{"formula": "Ru3Sb2", "sg": "P-3m1", "xc": "rSCAN", "calculated energy band gap [eV]": 0.00}
{"formula": "ScGe2InSe5", "sg": "P3m1", "case": "with the lattice vectors of ScGe2BiSe5", "xc": "r2SCAN+rVV10", "calculated energy band gap [eV]": 0.00}
{"formula": "LiRh2Si2", "sg": "P4/mbm", "xc": "DFT-HSE06", "calculated energy band gap [eV]": 0.00}
{"formula": "Ga4InBSb6", "sg": "P3m1", "xc": "DFT-HSE06", "calculated energy band gap [eV]": 0.00}
{"formula": "Ru2LaSb2", "sg": "I4/mmm", "xc": "DFT-HSE06", "calculated energy band gap [eV]": 0.00}
{"formula": "Pb2Mg2SSe3", "sg": "P3m1", "xc": "MGGAC", "calculated energy band gap [eV]": 1.48}
{"formula": "PtSnZrS6", "sg": "P3m1", "case": "+1.5% shear, axes [11-20] and [1-100]", "xc": "DD-RSH-CAM", "calculated energy band gap [eV]": 1.30}
{"formula": "GaRbPH", "sg": "P3m1", "xc": "DFT-HSE06", "calculated energy band gap [eV]": 2.58}
{"formula": "Ti2ZrO6", "sg": "Cm", "xc": "DFT-r2SCAN", "calculated energy band gap [eV]": 3.44}
{"formula": "BSeCl", "sg": "Amm2", "case": "uniaxially strained by +2% along [010], zero transverse strain", "xc": "HSE06+D3", "calculated energy band gap [eV]": 2.97}
{"formula": "Ga2MgGeN4", "sg": "I-42m", "case": "with the lattice vectors of MgGa2SnN4", "xc": "r2SCAN+rVV10", "calculated energy band gap [eV]": 1.99}
{"formula": "CaSrBa2S4", "sg": "Cmmm", "xc": "DFT-HSE06", "calculated energy band gap [eV]": 3.22}
{"formula": "wurtzite AlN", "sg": "P63mc", "case": "+1% uniaxial strain along [0001]", "xc": "DFT-r2SCAN", "calculated energy band gap [eV]": 4.94, "experiment": "unstrained AlN (2H, P63mc): band gap = 6.2 eV (300 K)"}
{"formula": "CsScC2S6", "sg": "R-3", "case": "on the lattice of CsAlC2S6", "xc": "WC", "calculated energy band gap [eV]": 0.90}
{"formula": "PtZnCaGe2", "sg": "I-4m2", "xc": "DFT-HSE06", "calculated energy band gap [eV]": 0.00}
{"formula": "Mg2GeO4", "sg": "Fd-3m", "xc": "QSGW", "calculated energy band gap [eV]": 7.45, "experiment": "Mg2GeO4 (spinel, Fd-3m): optical gap = 5.1 eV (film, spectroscopic ellipsometry)"}
{"formula": "ZnBaO2", "sg": "Cmcm", "case": "under biaxial strain of +3% in the (010) plane, other dimensions fixed", "xc": "N12-SX", "calculated energy band gap [eV]": 3.67}
{"formula": "AlZnAsS", "sg": "R3m", "xc": "DFT-r2SCAN", "calculated energy band gap [eV]": 1.82}
{"formula": "cubic perovskite MgRbCl3", "xc": "r2SCAN+D4", "calculated energy band gap [eV]": 5.22}
{"formula": "Zn3SSeTe", "sg": "Imm2", "xc": "TPSSh", "calculated energy band gap [eV]": 1.83}
{"formula": "Al3InAsSb3", "sg": "Cm", "xc": "WC", "calculated energy band gap [eV]": 0.40}
{"formula": "anatase TiO2", "sg": "I41/amd", "case": "uniaxial strain ∥ [110]: +1.5%", "xc": "DD-RSH-CAM", "calculated energy band gap [eV]": 4.42, "experiment": "unstrained TiO2 (anatase, I41/amd): band gap = 3.2 eV"}
{"formula": "cubic diamond (C)", "case": "uniaxially strained by +2.4% along [111], zero transverse strain", "xc": "DFT-PBEsol", "calculated energy band gap [eV]": 3.94, "experiment": "unstrained C (diamond, Fd-3m): band gap = 5.6 eV"}
{"formula": "Al3PdSr3Ge2", "sg": "P-62m", "xc": "DFT (LDA)", "calculated energy band gap [eV]": 0.00}